Calculated properties

Task: estimate the SCAN result for chalcopyrite MnGeP₂.
Answer: V/N 20.4 Å³/atom

Experiment gives K2SiO3 (P21/c) a volume of 16.80 Å³/atom (diffraction).
Q: What does optB88-vdW give for K₂SiO₃ [P2₁/c, monoclinic]?
A: The V/N is 16.7 Å³/atom.

As measured, OsO4 (C2) has a volume of 16.43 Å³/atom (diffraction).
Task: estimate the rVV10 result for OsO4 [C2/c].
Answer: V/N 15.4 Å³/atom

In experiments on B4C (R-3m), a = 5.6, c = 12.12 Å (rhombohedral boron carbide, hexagonal axes, X-ray diffraction).
Q: What does DFT-PBE give for rhombohedral B₄C [R3̄m, rhombohedral]?
A: The a-axis lattice constant is 5.642 Å and the lattice parameter c is 12.107 Å.

Q: What does DFT-r2SCAN give for MnTiO₃-I (remark: in its own antiferromagnetic order)?
A: The magnetic moment is 0.00 μ_B/atom.

Task: estimate the DFT-r2SCAN result for Na₂Be₄(B₂O₅)(BO₃)₂ [P1, triclinic].
Answer: crystal cohesive energy 6.19 eV atom⁻¹

In experiments on Pd2TiSn (Fm-3m), a = 6.335 Å (cubic MnCu2Al-type full Heusler, 300 K, powder XRD).
Q: What does RPBE give for Heusler Pd2TiSn [Fm-3m]?
A: The a-axis lattice constant is 6.522 Å.

Task: estimate the vdW-DF3-opt2 result for double perovskite Ba₂MgWO₆ [Fm3̄m, cubic].
Answer: formation energy per atom -3.00 eV atom⁻¹

In the lab, CaMg(CO3)2 (R-3) shows a formation enthalpy of -2.399 eV/atom (hexagonal).
Task: estimate the BEEF-vdW, with its ensemble's spread result for dolomite (CaMg(CO₃)₂).
Answer: formation energy per atom -2.19 eV atom⁻¹

Experimentally, CsYHgSe3 (Cmcm) has a volume of 30.65 Å³/atom (153 K, diffraction).
Task: estimate the revPBE result for CsYHgSe₃ [Cmcm, orthorhombic].
Answer: V/N 34.5 Å³/atom

Q: What does B3LYP give for Ba2SmInSe5 [Cmc21] (on the r2SCAN+rVV10 structure) (remark: 4f levels left out)?
A: The calculated band gap is 2.27 eV.

Q: What does rev-vdW-DF2 give for NaAlGe [P4/nmm, tetragonal]?
A: The formation energy per atom is -0.22 eV atom⁻¹.

Measurements on SrCO3 (Pnma) find a shear modulus of 32 GPa (strontianite (aragonite type), single crystal, 298 K, from single-crystal stiffnesses, Brillouin spectroscopy).
Task: estimate the rVV10 result for strontianite (SrCO₃).
Answer: shear modulus (isotropic average) 31.5 GPa, E (polycrystalline average) 81.4 GPa, isotropic Poisson ratio ν 0.292, elastic tensor component C11 77.1 GPa, elastic tensor component C12 35.6 GPa and elastic tensor component C13 45.3 GPa

Q: What does r2SCAN+rVV10 give for K₃SmGa₃B₁₂S₁₂I [P6₃22, hexagonal]?
A: The formation energy per atom is -0.93 eV atom⁻¹.

Task: estimate the DD-RSH-CAM with spin-orbit coupling result for Tl4Ta2S11 [P-1] (on the r2SCAN+rVV10 structure).
Answer: calculated minimum direct energy gap 2.44 eV

Task: estimate the PBE0 result for tolbachite (CuCl₂) [C2/m, monoclinic].
Answer: calculated minimum direct energy gap 3.82 eV

Task: estimate the LDA+U result for rock-salt TmTe (4f electrons treated as valence).
Answer: magnetic moment 0.50 μ_B/atom

Task: estimate the DFT-PBE result for Rb₂AgVS₄ [Fddd, orthorhombic].
Answer: formation energy per atom -0.97 eV atom⁻¹

When ZnTe (F-43m) is measured, the zone-centre TO phonon is 180 cm⁻¹ (zincblende, infrared absorption).
Task: estimate the PBE+D3 result for sphalerite ZnTe.
Answer: long-wavelength transverse optical (TO) phonon frequency 182 1/cm

When Na2MoO4 (Fd-3m) is measured, the volume is 13.50 Å³/atom (298 K, diffraction).
Task: estimate the PET-MAD (a learned potential that was trained on r2SCAN), at its own relaxed structure and not DFT's result for Na2MoO4 [Fd-3m].
Answer: V/N 13.2 Å³/atom

Q: What does r2SCANh give for AsSeI [P21/c]?
A: The formation energy per atom is -0.19 eV atom⁻¹.

Q: What does B3LYP give for Fe₂BP₃O₁₂ [P6₃/m, hexagonal]?
A: The formation energy per atom is -2.26 eV atom⁻¹.

Task: estimate the r2SCANh result for AgPd(IO₃)₃ [P1̄, triclinic].
Answer: formation energy per atom -0.28 eV atom⁻¹

When Ca3Fe2Si3O12 (Ia-3d) is measured, the volume is 10.98 Å³/atom (350 K, diffraction).
Q: What does DFT-r2SCAN give for Ca₃Fe₂Si₃O₁₂ [Ia3̄d, cubic]?
A: The V/N is 11.0 Å³/atom.